DFT results

NaSbBr2Cl2 [No. 6]
functional: PET-MAD-S 1.6+D3(BJ) (machine-learned potential)
mean atomic volume: 29.2 Å3/atom

HfPtS4 [P2/m], -1.5% biaxial strain in the (100) plane
functional: rVV10
mean atomic volume: 20.7 Å3/atom

Na6BiSbO8 [No. 3], -4.5% biaxial strain in the (100) plane
functional: SevenNet-0 (machine-learned potential)
mean atomic volume: 12.4 Å3/atom

NaLiBa6N2 [P-6m2]
functional: RPBE
mean atomic volume: 41.5 Å3/atom

In2O [No. 224]
functional: r2SCAN
mean atomic volume: 21.3 Å3/atom

In2GaAlN4 [I-4]
functional: r2SCAN
mean atomic volume: 13.0 Å3/atom

InGa2AlSb4 [Pmm2]
functional: PBEsol
mean atomic volume: 30.2 Å3/atom

ZrAlB4 [Pmmm], +2% biaxial strain in the (001) plane
functional: PBEsol
mean atomic volume: 9.6 Å3/atom

LiIrF6 [No. 148]
functional: PBEsol
remark: doubtful
mean atomic volume: 12.6 Å3/atom
experimental value: volume 12.60 Å³/atom (diffraction)

AlIn5As6 [No. 8]
functional: PBE+D3(BJ)
mean atomic volume: 27.7 Å3/atom

Nb [Im-3m]
functional: r2SCAN
mean atomic volume: 17.9 Å3/atom
experimental value: volume 17.98 Å³/atom (diffraction)

AlRe3 [No. 225]
functional: PET-MAD-S 1.6 (machine-learned potential)
mean atomic volume: 14.4 Å3/atom

KLiTa2O6 [No. 155], at 4 GPa
functional: r2SCAN
mean atomic volume: 11.7 Å3/atom

Ru5Co [No. 164], -1.5% biaxial strain in the (0001) plane
functional: MACE-MPA-0 (machine-learned potential)
mean atomic volume: 13.2 Å3/atom

Cs3RbClI3 [R-3m]
functional: PBEsol
mean atomic volume: 42.3 Å3/atom

Hg2Nb2O7 [No. 227], +0.5% biaxial strain in the (001) plane
functional: PBEsol
mean atomic volume: 13.0 Å3/atom

BaV3Mn4O12 [No. 1]
functional: PBE+U
mean atomic volume: 11.6 Å3/atom

calcite-type GaBO3
functional: SevenNet-l3i5 (machine-learned potential)
mean atomic volume: 8.9 Å3/atom
experimental value: volume 8.53 Å³/atom (100 K, diffraction)

Hf2Zr3Ga [P-6m2]
functional: PET-OMat-S (machine-learned potential)
mean atomic volume: 22.1 Å3/atom

epsilon-FeSi [No. 198]
functional: PBE
mean atomic volume: 11.1 Å3/atom

Sn3Ge2Si [No. 44]
functional: PET-OMat-S (machine-learned potential)
mean atomic volume: 29.1 Å3/atom

Ni3N [No. 182]
functional: r2SCAN
mean atomic volume: 9.6 Å3/atom

Y2MnFeO6 [No. 187]
functional: MACE-MPA-0 (machine-learned potential)
remark: not the ground state
mean atomic volume: 13.1 Å3/atom

B2 MnPd [No. 221]
functional: PBEsol
remark: not the ground state
mean atomic volume: 14.5 Å3/atom
experimental value: volume 15.63 Å³/atom (diffraction)